compound	symmetry	measured	method	ΔE_f [eV per atom]
rhombohedral Hg4Tl2In	R-3m, No. 166	-	r²SCAN	0.04
ScMoB4	P6/mmm	-	r²SCAN	-0.70
Na4Mg5Se5Cl4	I4/mmm	-	r²SCAN	-1.73
rhombohedral La2Zn2I	R-3m, No. 166	-	r²SCAN	-0.81
orthorhombic Cs2VOF5	Imm2, No. 44	-	r2SCAN+rVV10	-3.04
cubic Cs2TlBiF6	Fm-3m, No. 225	-	r2SCAN+rVV10	-2.63
orthorhombic PbMgO(TeO3)	Pnma, No. 62	-	r2SCAN+rVV10	-1.72
orthorhombic Hf2GeO6	Imm2, No. 44	-	r²SCAN	-2.97
wurtzite ZnS	P63mc	ZnS (phase not stated): formation enthalpy = -205.98 kJ/mol (298.15 K)	r2SCAN+rVV10	-0.97
trigonal W2B2Se5S	P3m1, No. 156	-	rev-vdW-DF2	-0.43
tetragonal Cs5AcTe8	I-4, No. 82	-	r2SCAN+rVV10	-1.10
monoclinic CaBeAs2	P2_1/m, No. 11	-	r²SCAN	-0.79
orthorhombic Pb3UO6	Pnma, No. 62	-	r²SCAN	-2.12
tetragonal TlCuS	P4/nmm, No. 129	formation enthalpy = -88.31 kJ/mol (298 K, EMF of cells with a Cu+ solid electrolyte)	r2SCAN+rVV10	-0.34
rhombohedral TiGe2O6	R3, No. 146	-	r2SCAN+rVV10	-2.26
K2PdSe2	Immm	-	r²SCAN	-1.06